r2SCAN gives hexagonal SrRbCO3F (P-6m2, #187) an a of 5.291 angstrom, a unit cell dimension c of 4.794 angstrom, a D_calc of 3.602 g/cm3, a mean NN distance of 1.847 angstrom and a closest atom–atom distance of 1.289 angstrom. When it is measured, a = 5.3, c = 4.79 Å. PBEsol predicts that alpha-quartz SiO2 has a volume of 12.9 A^3/atom. Experimentally, SiO2 (P3221) has a volume of 12.56 Å³/atom (diffraction). PBEsol predicts that Pb substituting for Sn (site 3 of 6) in AuCuSn2 (P3m1) (5.56% Pb) has an a of 4.231 angstrom, a unit cell dimension c of 15.77 angstrom, an average distance from the impurity site to the 6 nearest atoms of 2.837 angstrom and a relative change in mean atomic volume of 0.328 %. HSE06 gives InAlAsSb (P3m1) a calculated bandgap of 0.64 eV. HSE06 predicts that the (110) surface of beta-HgS (F-43m) (22.9 Å film) has a calculated lowest direct band-gap energy E_dir of 0.852 eV. When HgS (F-43m) is measured, the optical gap is 0.54 eV (film, absorption edge from transmission and reflection). HSE06@PBE predicts that tetragonal Al2GaInSb4 (I-42m, #121) has a calculated bandgap of 1.15 eV. MS2 predicts that a (11-20)-oriented trigonal InGaAsSb surface (P3m1, #156) (d_slab = 4.4 Å) has a VBM depth below vacuum of 5.35 eV. r2SCAN gives Ge at the Al position in B2 AlRu (Pm-3m, #221) (site fraction 1/16) a density of states N(E) averaged over approximately EF ± 0.4 eV of 0.671 states/eV per atom. PET-OMat-S (machine-learned potential) predicts that the (11-20) surface of GaAlN2 (P3m1) (4.8 Å film) has a surface energy σ of 2.02 J/m^2. PBEsol gives a (001)-oriented B-Ta2O5 surface (C2/c, #15) (d_slab = 5.4 Å) a surface energy σ of 1.66 J/m^2. PBE predicts that the (11-20) surface of ZrTiGe2 (R-3m) (3.8 Å film) has a work function of 4.31 eV. SevenNet-l3i5 (machine-learned potential) gives the (11-20) surface of θ-TaN (P-6m2) (8.8 Å film) a surface energy σ of 2.54 J/m^2. PBEsol gives a (110)-oriented chalcopyrite GaCuSe2 surface (d_slab = 11.9 Å) a VBM depth below vacuum of 5.16 eV. r2SCAN predicts that D023 ZrAl3 (I4/mmm) has a density of states N(E) averaged over approximately EF ± 0.4 eV of 0.250 states/eV per atom. PBE predicts that Bi substituting for Ta (next to 6 C) in TaMoCN (P3m1) (1 in 8) has a substitution energy E_sub of 7.03 eV. PBE0@PBE predicts that a (11-20)-oriented trigonal YLaO3 surface (P3m1, #156) (d_slab = 5.7 Å) has a calculated bandgap of 4.58 eV. PBEsol predicts that YScAl4N6 (Pm) has a directional harmonic mean hole mass ⟨1/mh*⟩⁻¹ of 0.433 m_0 and a ΔH_mix relative to YSc5N6 (P2/m) and YAl5N6 (P2/m) of 82.50 meV per atom. PBEsol+D3 predicts that a (001)-oriented orthorhombic BaCl2 surface (Pnma, #62) (d_slab = 9.4 Å) (remark: doubtful: it includes the strain energy of another functional's geometry) has a surface energy σ of 0.41 J/m^2. HSE06 predicts that rock-salt SrO (Fm-3m) has a calculated bandgap of 4.78 eV. When it is measured, the band gap is 5.7 eV. revPBE gives trigonal ZnMgTe2 (P3m1, #156) a calculated bandgap of 1.46 eV. LDA predicts that a (010)-oriented monoclinic LiNaS2 surface (C2/m, #12) (d_slab = 11.4 Å) has an electron affinity (EA) of 3.76 eV. PBEsol gives S substituting for Cl (site 3 of 3) in Na4AgCl5 (C2/m) (1 in 15) a net magnetic moment of the simulation cell (spin only) of 1 μ_B and a highest spin moment of any atom of 0.320 μ_B. rev-vdW-DF2 predicts that a (11-20)-oriented rhombohedral NbHfCN surface (R3m, #160) (d_slab = 6.3 Å) has a work function of 3.91 eV. r2SCAN predicts that a (001)-oriented rock-salt InN surface (d_slab = 18.6 Å) has a surface energy σ of 0.99 J/m^2. PBEsol gives an ultrathin sheet of Bi4Sb2Se6Te3 (remark: doubtful: it includes the strain energy of another functional's geometry) an E_mix (reference: Bi2Se2Te and Sb2Se2Te sheets of the same type) of -1.515 meV per atom. PBE gives F substituting for O in NaCuO2 (C2/m) (8.33% F) an a of 6.605 angstrom, a cell parameter along the b axis of 2.795 angstrom, a unit cell dimension c of 6.155 angstrom, an average distance from the impurity site to the 2 nearest atoms of 2.027 angstrom and a relative change in mean atomic volume of 0.859 %. PBEsol gives cubic Pt2Sr (Fd-3m, #227) a calculated bandgap of 0.00 eV. In the lab, it shows a band gap of 0 eV (C15, a metal, no gap). PBE gives a neutral missing O atom (site 1 of 6) in orthorhombic Zr3HfO8 (Amm2, #38) (relative to the pure elements, supercell of 24 atoms) an E_form of 5.85 eV. PBE predicts that a (11-20)-oriented hexagonal TiZrN2 surface (P-6m2, #187) (d_slab = 7.7 Å) has a surface energy σ of 2.41 J/m^2. PET-OMAD-S (machine-learned potential) predicts that a neutral W vacancy in WSiC2 (P3m1) (36-atom cell, from the pure elements) has an E_form of 2.48 eV. PBE predicts that a (100)-oriented Cu2Sb-type AlMnGe surface (P4/nmm, #129) (d_slab = 3.8 Å) has a work function of 4.43 eV. PET-OMAD-S (machine-learned potential) gives hexagonal SnGe (P63mc, #186) a bulk modulus K of 48 GPa.